Calculated properties

## CoNi3 in Cmmm
MACE-MPA-0 (machine-learned potential) results
V/N: 10.9 Å³/atom

## ordered Ta<sub>0.25</sub>Nb<sub>0.75</sub>Co<sub>2</sub> in #160, biaxial ε<sub>∥</sub> = -2%, (0001) plane
PBE results
V/N: 12.3 Å³/atom

## TbYVC<sub>2</sub> in #62
PBE results
V/N: 16.7 Å³/atom

## strontium titanium oxide (SrTiO<sub>3</sub>) in #38
LDA results
remark: doubtful
V/N: 11.5 Å³/atom
measured: SrTiO3 (Pm-3m): volume 11.91 Å³/atom (diffraction)

## ordered PbHf<sub>0.5</sub>Ti<sub>0.5</sub>O<sub>3</sub> in #99
PBEsol results
V/N: 13.3 Å³/atom

## Tl4Cl3Br in Pmmm
MACE-MPA-0 (machine-learned potential) results
V/N: 30.7 Å³/atom

## TaNb3P4 in Pmm2
PBEsol results
V/N: 15.5 Å³/atom

## CdMgS2 in R3m, +0.5% biaxial strain in the (0001) plane
PBE results
V/N: 24.7 Å³/atom